First-principles data

Compound, Space group, Case, expt., Method, Remark, Result
C₄H₆O, "C2/c, No. 15", -, "volume 9.19 Å³/atom (200 K, diffraction)", r2SCAN+D3(BJ), doubtful: two programs disagree under rVV10, mean atomic volume 8.3 Å³ per atom
Y3Ir2AgIn3, P-62m, at 8 GPa, -, r²SCAN, -, volumetric change -6.498 %
Fr₂PdF₅, "P4/mmm, No. 123", -, -, r2SCAN+rVV10, -, mean density of states in a window of roughly ±0.2 eV centred on EF 0.073 states/eV per atom
KClF₆, "R3̄m, No. 166", "+1.6% biaxial strain in the (11-20) plane, other dimensions held", -, PBEsol, -, E(ε) − E(0) -0.200 meV per atom; average in-plane stress (tensile positive) 0.525 GPa
Ti4CoAg, P4/mmm, -, -, EAM (force field), doubtful: it relaxed to a cell whose proportions differ from the given one's by over 8%, bulk modulus B0 107 GPa
hexagonal YSi₂, -, +3.38% shear strain between [1-100] and [11-20], -, SOGGA, "doubtful: the k-mesh, or the interpolation on it, may be too coarse", E(ε) − E(0) -1.344 meV per atom; shearing stress -0.236 GPa
TaNb₁₁, "Immm, No. 71", -, -, MGGAC, -, mean density of states in a window of roughly ±0.4 eV centred on EF 1.389 states/eV per atom
Ni₂AuSn, "F4̄3m, No. 216", -, -, PBEsol, -, E_f 0.01 eV per atom
PuSn, "Fm3̄m, No. 225", -, -, MS1, not the ground state, net magnetic moment μ 2.66 Bohr magnetons per atom
Ru7Si2O12, C2/c, -, -, PBEsol, without LO-TO splitting, highest optical phonon frequency at Γ 897 cm⁻¹
PbAgTeF, P4/nmm, -, -, PBEsol+SOC, -, electron effective mass 0.29 m0
double perovskite LiLa₂NbO₆, -, -, -, HSE06, -, mean atomic volume 12.9 Å³ per atom
BaFeRhO₆, "P312, No. 149", at 3 GPa, -, MACE-MPA-0 (machine-learned potential), -, mean atomic volume 14.7 Å³ per atom
CoAsS, "P2₁/c, No. 14", on the lattice of CoPS, -, PBEsol+DMFT, -, maximum dynamically screened moment of a d shell in the paramagnetic state 0.005 μB; largest instantaneous d-shell moment m_inst 1.295 μB
BiMoN₃, "Ama2, No. 40", -1% uniaxial strain along [100], -, HSE06, -, mean atomic volume 15.4 Å³ per atom
HfZrTaSe₆, "Cm, No. 8", -, -, r2SCAN+D3(BJ), -, bulk modulus B0 37 GPa
La2Y3LuO9, P3m1, -2.4% uniaxial strain along [0001], -, SevenNet-0 (machine-learned potential), -, mean atomic volume 14.4 Å³ per atom
Ba2CaB2O6, R-3m, -, -, GW (G₀W₀@PBE), -, theoretical band gap Eg 6.22 eV
C₄H₉NO₄S, "Pc, No. 7", -, -, MACE-MPA-0+D3(BJ) (machine-learned potential), -, E_f -0.77 eV per atom
C₆H₅FN₂, "P1̄, No. 2", at 4.5 GPa, -, r2SCAN+D3(BJ), -, longest N–neighbour distance in the first coordination sphere 1.387 angstrom; volumetric change -17.84 %
Cd₂AlNS₂, "Cmc2₁, No. 36", on the lattice of Zn2AlNS2, -, r²SCAN, -, directionally averaged hole effective mass (harmonic mean) 0.630 m0
La3Rh2NiSn3, P-62m, -, -, HSE06, -, theoretical band gap Eg 0.00 eV
Li₃CuF₆, "R3, No. 146", -, -, BEEF-vdW, -, net magnetic moment μ 0.20 Bohr magnetons per atom
layered LiNiO₂, -, at 4 GPa, LiNiO2 (R-3m) at ambient pressure: band gap 0.4 eV (powder), r²SCAN, -, theoretical band gap Eg 0.00 eV